Calculated properties

With HSE06 hybrid DFT, we obtain for PbGe2SeTe2 [P3m1] a calculated lowest direct bandgap of 1.055 eV and an orientationally averaged effective hole mass (harmonic average) of 0.216 m_0. With DSH, we obtain for MgZn3Se4 [Pm] a calculated lowest direct bandgap of 3.288 eV. Calculations on monoclinic K2ZnPbO4 [P2/m, monoclinic] (cell parameters taken from K2CdPbO4) with GW (G0W0@r2SCAN) yield a calculated lowest direct bandgap of 2.229 eV. Calculations on InGaAl2P4 [P-42m] with RS-DDH yield a calculated lowest direct bandgap of 2.328 eV. With DD-r2SCANH, we obtain for monoclinic MgPb3S4 [C2/m, monoclinic] a calculated lowest direct bandgap of 1.890 eV. With WC, we obtain for tetragonal Fr2RbH3 [I4/mmm, tetragonal] a calculated lowest direct bandgap of 2.014 eV. Calculations on InGa2AlP4 [I-4] with r2SCAN meta-GGA yield a calculated lowest direct bandgap of 2.002 eV. With HSE06 hybrid DFT, we obtain for rhombohedral CdHg3ZnS5 [R3m, rhombohedral] a calculated lowest direct bandgap of 0.919 eV. Calculations on Cs2KCo3Se6 [C2/m] (+2.4% biaxial strain in the (100) plane) with evGW0@r2SCAN yield a calculated lowest direct bandgap of 1.735 eV. Calculations on monoclinic Cs2ScAlTe4 [C2, monoclinic] with mBJ yield a calculated lowest direct bandgap of 2.390 eV. With HSE06 hybrid DFT, we obtain for cubic LiZrRuAs [F-43m, cubic] a calculated lowest direct bandgap of 2.146 eV and an orientationally averaged effective hole mass (harmonic average) of 0.582 m_0. With HSE06 hybrid DFT, we obtain for Be2SSe [I-42d] (+1.6% uniaxial strain along [100]) a calculated lowest direct bandgap of 3.648 eV. With HSE06 hybrid DFT, we obtain for TaRhPb [F-43m] (on the lattice of TaRhSn) a calculated lowest direct bandgap of 2.160 eV. Calculations on tetragonal Li2Be2PBi [P4mm, tetragonal] with HSE06 hybrid DFT yield a calculated lowest direct bandgap of 1.138 eV. Calculations on triclinic Zn4Al3GaAs4O4 [P1, triclinic] with optB86b-vdW yield a calculated lowest direct bandgap of 0.665 eV. In experiments on Ba3Lu4O9 (R3), the band gap is 5.64 eV (powder, diffuse reflectance). With r2SCAN meta-GGA, we obtain for rhombohedral Ba3Lu4O9 [R32, rhombohedral] a calculated lowest direct bandgap of 3.597 eV.